Crystal  Symmetry  System  Theory  Remark  Calculated band gap E_g [eV]  experiment
cubic Pd₃Al  Pm3̄m, #221  at the lattice parameters of Pd₃Sn  r2SCAN  -  0.00  -
rhombohedral SiAsH₆F  R3m, #160  -  HSE06+D3  -  5.96  -
monoclinic Ga₇P₂As₃Sb₂  Cm, #8  -  r2SCAN  -  0.52  -
tetragonal Ce₂PdIn₈  P4/mmm, #123  4 GPa  r2SCAN  -  0.00  Ce2PdIn8 (P4/mmm) at ambient pressure: band gap = 0 eV (a metal, no gap)
β-diplatinum silicide  -  +2.25% [0001]/[11̄00] shear strain  r2SCAN  -  0.00  -
monoclinic ordered In₀.₄Ga₀.₆P₀.₈As₀.₂  Cm, #8  -  HSE06  -  1.69  -
VPt3  I4/mmm  on the lattice of VRu3  optPBE-vdW  -  0.00  -
rhombohedral TiNBr (titanium nitride bromide)  R3̄m, #166  +0.75% (0001) biaxial strain  evGW0@r2SCAN  -  1.90  -
monoclinic As₇PS₁₂  Pm, #6  at the lattice parameters of Sb₇PS₁₂  rev-vdW-DF2  -  0.67  -
triclinic ordered Cd₀.₂₅Hg₀.₂₅Zn₀.₅Te₀.₅Se₀.₅  P1, #1  at the lattice parameters of MgHgZn₂Te₂Se₂  DD-RSH-CAM  -  1.56  -
tetragonal Mg₂RuCu  P4/mmm, #123  +3% (110) biaxial strain  r2SCAN  -  0.00  -
tetragonal SrMnPb  P4/nmm, #129  -  PBEsol  not the ground state  0.00  -
ZrCu2Ga  P63/mmc  -  r2SCAN  -  0.00  -
orthorhombic Pd₅Ge  Cmme, #67  -  HSE06  -  0.00  -
cubic ordered Ba₀.₅Sr₀.₅Ta₀.₅Nb₀.₅O₃  F4̄3m, #216  -  HISS+SOC  -  0.00  -
monoclinic ordered AlAs₀.₂₅Sb₀.₇₅  Pc, #7  -  TASK  -  1.99  -
orthorhombic ZrIr₂Si  Cmcm, #63  -0.75% (010) biaxial strain  PBEsol  -  0.00  -
chalcopyrite AgInS2  I-42d  -  MN12-SX  -  1.24  band gap = 1.87 eV (300 K)
Sr2CrTaO6  Fm-3m  spins alternating (111) planes  r2SCAN0  -  5.88  -
tetragonal CdB₂Te₄  I422, #97  -  HSE06  -  0.00  -
monoclinic TaZrCoSi₂  C2/m, #12  at the lattice parameters of HfZrCoSi₂  MS-PBEl  -  0.00  -
Ni  Pm-3n  -  r2SCAN-L  -  0.00  Ni (Fm-3m): band gap = 0 eV (a metal, no gap)
Ga2AlN2Sb  P63mc  at 1.5 GPa  vdW-DF-cx  -  0.00  -
rhombohedral Ba₂MnGa₂O₆  R3̄m, #166  5 GPa  LDA  -  0.36  -
orthorhombic Mg₂Ge₃  Pnnm, #58  -  PBEsol  -  0.00  -
monoclinic Zn₂TlAlCl₄  Cm, #8  at the lattice parameters of Hg₂TlAlCl₄  HSE06  -  1.25  -
tetragonal ordered Ga₀.₂Al₀.₈N  I4̄, #82  +1% axial strain in the [110] direction  DD-r2SCANH  -  5.33  -
hexagonal HfO (hafnium monoxide)  P6̄2m, #189  -3% axial strain in the [112̄0] direction  HSE06  -  0.53  -
monoclinic K₃ScH₂F₄  C2/m, #12  -  HSE06  -  5.38  -
monoclinic SrN₆  P2₁/m, #11  +1.5% axial strain in the [100] direction  LAK  -  4.33  -
orthorhombic SnPb₂STe₂  Imm2, #44  -  HSE12  -  0.67  -
monoclinic ordered WGe₀.₇₅Si₁.₂₅  Cm, #8  +3.6% (010) biaxial strain  PBEsol  -  0.00  -